Computed values

At the HSE06 level, Ruddlesden–Popper KLaTiO₄ shows a theoretical band gap of 4.1 eV. In experiments on KLaTiO4 (P4/nmm), the band gap is 4.09 eV (powder).

At the HSE06 level, LaP5 [P21/m] shows a theoretical band gap of 0.6 eV.

At the r2SCAN level, KPd2Sn [R-3m] shows a theoretical band gap of 0.0 eV.

At the r2SCAN+rVV10 level, Pb₃Bi₂Te₆ [R3̄m] (remark: without spin-orbit coupling) shows a theoretical band gap of 0.8 eV.

At the HSE06 level, Cs₂LiPSe₄ [Fddd] shows a theoretical band gap of 2.9 eV.

At the r2SCAN+U+rVV10 level, scheelite-type EuMoO₄ shows a theoretical band gap of 0.0 eV.

At the r2SCAN+rVV10 level, LiSc2O3 [Cmmm] shows a theoretical band gap of 0.0 eV.

At the r2SCAN level, Ba₄Zn₃Al [Pmm2] shows a theoretical band gap of 0.0 eV.

According to r2SCAN, MnCoB [Fmmm] has a theoretical band gap of 0.0 eV.

According to HSE06, wurtzite-stannite Li₂CdGeS₄ has a theoretical band gap of 3.5 eV. In the lab, it shows a band gap of 3.15 eV.

According to HSE06, ZnIn2SnSb4 [I-42m] has a theoretical band gap of 0.3 eV.

According to HSE06, Gd₇Ni₈AlO₁₆ [P1̄] has a theoretical band gap of 2.2 eV.